Within DFT (r2SCAN), Mn4AuC2As in P-6m2, No. 187 is found to have a lattice constant a of 2.989 Å, a lattice constant c of 12.22 Å, a density of 9.055 g/cm³, a mean distance to the nearest neighbour of 2.171 Å and a shortest distance between two atoms of 1.997 Å.
Carbon-site silicon (site 3 of 3) in Cu2C3S3 in P-1, No. 2 (dopant: Si, 16.7%) was studied in DFT (r2SCAN), where its lattice constant a equals 3.924 Å, its lattice constant b equals 8.726 Å, its lattice constant c equals 8.163 Å, its mean distance from the doped site to its 2 nearest neighbours equals 1.786 Å and its change in volume per atom equals 4.140 %.
Within DFT (r2SCAN), Y2Pt2Sn in P4/mbm, No. 127 is found to have a lattice constant a of 7.717 Å, a lattice constant c of 3.693 Å, a density of 10.37 g/cm³, a mean distance to the nearest neighbour of 2.873 Å and a mean distance from Sn to its 14 nearest neighbours of 3.339 Å.
As measured, PbVO3Cl (Pnma) has a = 10.03, b = 5.273, c = 7.173 Å (295 K, powder X-ray diffraction, on the paper's own axes). Within DFT (r2SCAN), PbVO3Cl in Pnma, No. 62 is found to have a lattice constant a of 10.19 Å, a lattice constant b of 5.273 Å, a lattice constant c of 7.186 Å, a density of 5.874 g/cm³, a mean distance to the nearest neighbour of 2.025 Å and a shortest distance between two atoms of 1.607 Å.